* gold iridium oxide (AuIrO$_{2}$) (P6$_{3}$/mmc): N12 bulk modulus 187 GPa
* titanium vanadium nitride (Ti$_{2}$V$_{2}$N$_{3}$) (C2/m): MACE-MPA-0 (machine-learned potential) bulk modulus 211 GPa
* barium lanthanum zinc germanide (BaLaZn$_{2}$Ge$_{2}$) (P$\bar{3}$m1): DFT (PBEsol) bulk modulus 60 GPa
* ScRh3C (Pm-3m): DFT (PBEsol) bulk modulus 240 GPa
* Hg$_{2}$Zn$_{6}$S$_{5}$Se$_{3}$ (P3m1): PET-OMat-S (machine-learned potential) bulk modulus 58 GPa
* calcium zinc platinum nitride (Ca$_{2}$ZnPtN) (P4/mmm): DFT (r2SCAN) bulk modulus 81 GPa
* ScGe$_{2}$NbO$_{6}$ (Amm2): DFT (PBEsol) bulk modulus 95 GPa
* GaInNAs (Pmn2$_{1}$): DFT (PBEsol) bulk modulus 94 GPa
* fcc elemental lithium: DFT (PBEsol) bulk modulus 14 GPa; vs observed: Li (Im-3m): bulk modulus = 13.3 GPa (single crystal, from single-crystal elastic constants)
* ZnHg2TeSSe (No. 4): DFT (PBEsol) bulk modulus 54 GPa
* Ti$_{2}$MoPt intermetallic (Fm$\bar{3}$m): DFT (r2SCAN) bulk modulus 208 GPa
* In$_{2}$GaAlP$_{3}$Bi (Cm): MACE-MPA-0 (machine-learned potential) bulk modulus 62 GPa
* CaAuSi (P4/nmm): DFT (PBEsol) bulk modulus 67 GPa
* GaAl3P3Sb (P3m1): MACE-MPA-0 (machine-learned potential) bulk modulus 77 GPa
* KAuTe2 (P4/mbm): PET-OMat-S (machine-learned potential) bulk modulus 14 GPa
* barium magnesium cadmium oxide (Ba$_{3}$Mg$_{2}$CdO$_{6}$) (C2): DFT (PBEsol) bulk modulus 81 GPa